DFT results

crystal, space group, theory, cell volume per atom [Å³ per atom], observed
PbF3, P42/m, HSE06+D3, 15.5, -
MnNb7S16, Pmma, r2SCAN+rVV10, 19.3, -
W2NiPt3, Pmmn, r²SCAN, 14.5, -
Rh3GaSb, P-6m2, r²SCAN, 16.5, -
La16CuNi7O32, P-1, r2SCAN+U, 13.7, -
Ba2Ir3O10, C2/m, r²SCAN, 13.0, -
HgMoO4, Cmcm, r2SCAN+U, 17.0, HgMoO4 (C2/c): volume 13.58 Å³/atom (diffraction)
PdSn2, Fm-3m, GGA-PBEsol, 22.3, PdSn2 (I41/acd): volume 21.37 Å³/atom (diffraction)
Zn8Ge3SiO16, P2, r²SCAN, 10.2, -
PbIn32Sn8S31, P1, HSEsol, 26.4, -
Ag2ZnF4, Pbam, GGA-PBEsol, 12.9, -
AgCr2Se4, R-3m, r²SCAN, 22.6, -
silicon carbide, Pmc21, r²SCAN, 10.4, SiC (R3m): volume 10.33 Å³/atom (diffraction)
KNi4O8, R-3m, r2SCAN+U+rVV10, 13.3, -
Ba3SnSi3Se, Pnma, r2SCAN+rVV10, 32.3, -
LiCa4GaAs2Te3, P2/m, r2SCAN+rVV10, 26.8, -